First-principles data

tetragonal Lu₂PbPd₂ [#127] by r2SCAN => formation energy from the elements -0.87 eV atom⁻¹
trigonal Se₂TeZn₃ [#164] by HSE06 => theoretical band gap 0.00 eV
monoclinic Ga₃In₃S₂Se₄ [#8], ε_[100] = -2%, uniaxial by HSE06@PBE => theoretical min. direct gap 1.294 eV
orthorhombic As₂Mg₃P₂Sb₂ [#35], ε_[010] = +1%, uniaxial by MACE-MPA-0 (machine-learned potential) => atomic volume 27.0 Å³/atom
tetragonal Ba₂CaS₆W [#87] by PBE (remark: doubtful: it includes the strain energy of another functional's geometry) => formation energy from the elements -1.38 eV atom⁻¹
tetragonal Ba₂FeNbO₆ (barium ferroniobate) [#123], ferromagnetic order by HSE03 => highest spin magnetic moment among all atomic sites 4.228 Bohr magnetons
orthorhombic S₈VW₃ [#25], +2.4% shear deformation between [001] and [100] by PBE+D3(BJ) => electronic density of states near the Fermi level (within about 0.4 eV) 0.236 states/eV per atom, strain energy per atom 2.842 meV per atom, shear stress 2.225 GPa
trigonal ordered Cd₀.₅Zn₀.₅O [#156] by PBE => atomic volume 14.6 Å³/atom
tetragonal ScNbO₄ (scandium orthoniobate) [#115] by rSCAN => theoretical min. direct gap 2.565 eV; vs lab value: ScNbO4 (P2/c): optical gap 4.8 eV (from a fit with excitons, not a Tauc plot, at room temperature, by diffuse reflectance, on a powder)
Ba2SrZr2Nb2O12 [R-3m] by PBE => atomic volume 14.8 Å³/atom
NaH [Fm-3m] by GW (G0W0 from PBE) => theoretical min. direct gap 7.036 eV
orthorhombic CrGaGeMn₅ [#38], +3.6% shear deformation between [001] and [010] by PBEsol (remark: doubtful) => mean nearest-neighbour distance 2.427 angstrom, shortest Mn–neighbor distance in the first coordination shell 2.374 angstrom, longest Mn bond length in the first coordination shell 2.700 angstrom